Sr₂Pt₄InBi₃ (space group P-4m2); r2SCAN+rVV10; DOS at EF with SOC: 0.51 per eV per atom
CaLaPt₂Zn₄ (space group Amm2); r2SCAN; average atomic basin volume of calcium from Bader analysis: 13.7 Å3; average atomic basin volume of lanthanum from Bader analysis: 21.8 Å3; average atomic basin volume of platinum from Bader analysis: 25.3 Å3; average atomic basin volume of zinc from Bader analysis: 17.5 Å3
Ag6In2Sn (space group P-1); r2SCAN; atomic volume: 19.2 Å^3/atom
Rb₂Ni₂CoS₄ (space group Fmmm); r2SCAN; electron DOS mass mde: 1.8 m0; 300 K effective density of conduction-band states NC: 6e+19 per cm³; energy distance to the next-lowest conduction band with the same spin orientation: 0.29 eV; separation between Ec↑ and Ec↓: 0.11 eV; effective mass (holes): 3.9 m0; hole DOS effective mass: 3.9 m0
C15H17NO5S2 (space group P21); r2SCAN+rVV10; effective mass of electrons along the crystallographic b axis: 4.3 m0
ScNb₅ (space group Cmmm); r2SCAN; average atomic basin volume of scandium from Bader analysis: 11.4 Å3; average atomic basin volume of niobium from Bader analysis: 20.2 Å3
Cs₂InAlSe₄ (space group C2); r2SCAN+rVV10 shifted to the HSE06 gap; principal refractive index at 589 nm (axis close to the bc-plane normal): 2.13; RI at 589 nm (along b): 2.14; n at 589 nm along the indicatrix axis 3° from the crystallographic c axis: 2.26
LaCrF₆ (space group Fm-3m); r2SCAN+U; average electron effective mass: 30.00 m0
Ca₃Au₃Zn₂ (space group Cmcm); r2SCAN; DOS at EF with SOC: 0.45 per eV per atom
La₂AgInS₅ (space group Cmc2₁); r2SCAN; average QTAIM charge of Ag: 0.40 e; average QTAIM charge of La: 1.95 e; average QTAIM charge of In: 1.37 e; average QTAIM charge of S: -1.13 e
MgNiGeO4 (space group Imma); r2SCAN+U; hole mass along the a-axis: 0.92 m0; hole eff. mass (b direction): 21 m0
Sc₃Ni₂₀B₆ (space group Fm-3m); r2SCAN; atomic volume: 10.1 Å^3/atom
SrFeSn(PO₄)₃ (space group R-3); r2SCAN+U; P 3p orbital occupancy per atom: 1.0; phosphorus 3p band centre (filled states only, valence band top at zero): -4.96 eV; O 2p orbital occupancy per atom: 5.1; oxygen 2p band centre (filled states only, valence band top at zero): -2.73 eV
Zr2Pd2GaSb (space group I-42d); r2SCAN; hydrostatic pressure coefficient of the energy gap: 7.5 meV/GPa; calculated dE_g/d ln V: -0.97 eV; calculated hydrostatic deformation potential of the lowest direct gap (dE/d ln V): -0.97 eV; B: 130 GPa
lanarkite-type dilead molybdate; HSE06; calculated energy band gap: 3.78 eV; vs measured: band gap 4.25 eV (single crystal, optical absorption edge)
ZrIrPtIn (space group I-4m2); r2SCAN; In 5s orbital occupancy per atom: 1.1; mean energy of the filled indium 5s states measured from the Fermi level: -7.20 eV; In 5p orbital occupancy per atom: 2.4; mean energy of the filled indium 5p states measured from the Fermi level: -4.09 eV
La₁₂Ni₆In (space group Im-3); r2SCAN; bulk elastic modulus: 41 GPa
Li₂CuTaS₄ (space group Pmn2₁); r2SCAN; electron DOS mass mde: 2.5 m0; 300 K effective density of conduction-band states NC: 9.8e+19 per cm³; gap to the next-higher conduction band: 0.00 eV; effective mass (holes): 6.4 m0; hole DOS effective mass: 9.5 m0; 300 K effective density of valence-band states NV: 7.3e+20 per cm³
Bi2ZnO4 (space group C2/m); r2SCAN+rVV10; Bi 6s orbital occupancy per atom: 1.7; bismuth 6s band centre (filled states only, valence band top at zero): -8.73 eV; Bi 6p orbital occupancy per atom: 1.4; bismuth 6p band centre (filled states only, valence band top at zero): -3.81 eV; Zn 3d orbital occupancy per atom: 9.9; zinc 3d band centre (filled states only, valence band top at zero): -5.09 eV
Li2Tl2SeS3 (space group C2); HSE06; calculated direct band gap: 1.96 eV; calculated energy gap including spin-orbit interaction: 1.93 eV; calculated min. direct gap (incl. SOC): 1.93 eV
NaZnP (space group P4/nmm); r2SCAN; stiffness coefficient c11: 116 GPa; stiffness coefficient c12: 18.5 GPa; stiffness coefficient c13: 24.3 GPa; stiffness coefficient c33: 82.2 GPa; stiffness coefficient c44: 28.0 GPa; stiffness coefficient c66: 19.1 GPa
Au₄SnSb (space group F-43m); r2SCAN; closest Au–Au contact distance: 2.81 angstrom; nearest-neighbour Au–Sb distance: 3.29 angstrom; nearest-neighbour Au–Sn distance: 3.29 angstrom
KDyS₂ (space group R-3m); r2SCAN+rVV10; effective hole mass parallel to the ab plane: 0.61 m0; effective mass of holes in the c direction: 3.6 m0
ScFe₁₀Si₂ (space group Immm); r2SCAN (remark: metallic, and in good metals electrons carry most of the heat); Pugh's ductility index (B/G): 1.71; vl: 6.26 km/s; transverse sound velocity: 3.59 km/s; vm: 3.99 km/s; TD: 512 K; minimum lattice contribution to the thermal conductivity: 1.4 W/mK
InCrO₄F (space group C2/m); r2SCAN; abs(CQ) for Cr: 3.75 MHz; highest Cr NQR frequency: 1.90 MHz; Vzz at the F nucleus: 8.03 ×10²¹ V/m²; EFG asymmetry parameter η at the F site: 0.88
HfCu2P2 (space group P-3m1); r2SCAN; Hf 5d orbital occupancy per atom: 3.1; mean energy of the filled hafnium 5d states measured from the Fermi level: -4.14 eV; Cu 3d orbital occupancy per atom: 9.7; mean energy of the filled copper 3d states measured from the Fermi level: -3.94 eV; P 3p orbital occupancy per atom: 4.1; mean energy of the filled phosphorus 3p states measured from the Fermi level: -4.64 eV
Ta₂Co₃Ru₃ (space group Pmmm); r2SCAN; ΔEf: -0.15 eV/atom
Cs₃ScSb₂Te₆ (space group C2/m); r2SCAN+rVV10; Cs 5p orbital occupancy per atom: 6.0; cesium 5p band centre (filled states only, valence band top at zero): -9.12 eV; Sc 3d orbital occupancy per atom: 1.6; scandium 3d band centre (filled states only, valence band top at zero): -1.75 eV; Sb 5s orbital occupancy per atom: 2.0; antimony 5s band centre (filled states only, valence band top at zero): -8.38 eV
Hf₂ZrTi₃N₆ (space group C2/m); r2SCAN; Re εr at 633 nm wavelength: -11; imaginary permittivity ε″ at 633 nm: 3.4
Ba8PdAs2 (space group C2/m); r2SCAN; magnetization M: 0.13 μB per atom
TlAlTiO4 (space group Imm2); r2SCAN; nearest-neighbour Al–O distance: 1.70 angstrom; nearest-neighbour Ti–O distance: 1.77 angstrom; nearest-neighbour Tl–O distance: 2.76 angstrom
VMn₃Ni₁₂ (space group P4/mmm); r2SCAN; PDOS(EF) of vanadium 3d orbitals per eV per atom of V: 0.95; PDOS(EF) of manganese 3d orbitals per eV per atom of Mn: 0.21; PDOS(EF) of nickel 3d orbitals per eV per atom of Ni: 0.50